Calculated properties

Calculations on PbZn2N2 (space group P-3m1) with DFT (LDA) yield a computed E_gap of 0.00 eV.
With DFT-PBEsol, we obtain for In₃GaN₂As₂ (space group P4̄m2) (-1% biaxial strain parallel to (100)) a computed E_gap of 0.00 eV.
With DFT-PBE, we obtain for CsSnClI₂ (space group Pmmm) a computed E_gap of 1.71 eV.
With DFT-PBE, we obtain for sodium hydroxide (space group R3m) (applied [0001]–[112̄0] shear of +1.5%) a computed E_gap of 3.52 eV.
With PBE0, we obtain for ordered Hf₀.₅Ti₀.₅O₂ (space group Pmmm) (-1.5% strain applied along the [010] axis) a computed E_gap of 4.17 eV. As measured, Hf0.5Ti0.5O2 (orthorhombic, Pbcn) has an optical gap of 3.42 eV (nanostructure, nanocrystalline sputtered film, allowed indirect transition, optical transmission).
Calculations on Mg₃CdZn₂S₆ (space group P3m1) (using the Mg₃CdZn₂Se₆ cell parameters) with DFT-PBE yield a computed E_gap of 1.52 eV.
With DFT-PBE, we obtain for WCr₃N₄ (space group P6̄m2) (-0.8% biaxial strain parallel to (112̄0)) (remark: doubtful) a computed E_gap of 0.00 eV.
Calculations on NiC₃P₄ (space group I4̄2m) (P = 4 GPa) with rev-vdW-DF2 yield a computed E_gap of 0.00 eV.
With HSEsol, we obtain for a two-dimensional (2D) nanosheet of tin disulfide (isotropic in-plane strain of +1%) a computed E_gap of 2.38 eV.
With DFT-PBE, we obtain for Ta₂AgAl (space group Pmmm) a computed E_gap of 0.00 eV.
With DFT (LDA), we obtain for Sn9Si7 (space group Cm) (+1.2% biaxial strain in the (001) plane) (remark: doubtful: the gap is so narrow that the bands may be crossed or inverted) a computed E_gap of 0.06 eV.
Calculations on tin carbide (space group P6₃mc) (applied [11̄00]–[112̄0] shear of +3%) with DFT-PBEsol yield a computed E_gap of 0.72 eV.
Calculations on InSbSe₃ (space group R3m) (P = 4 GPa) with DFT-r2SCAN yield a computed E_gap of 0.00 eV. Experiment gives InSbSe3 (α, orthorhombic) at ambient pressure a band gap of 1.1 eV.
With PBE+U, we obtain for ordered Mg₀.₅Zn₀.₅O (space group P3m1) (+1% strain applied along the [0001] axis) a computed E_gap of 2.36 eV. When Mg0.5Zn0.5O (alloy, P63mc) is measured, the band gap is 4.5 eV (film).
With WC, we obtain for SnMoCl₄ (space group P2/m) a computed E_gap of 0.00 eV.
Calculations on Pb₂SnTiO₆ (space group P4mm) with DFT-HSE06 yield a computed E_gap of 3.48 eV.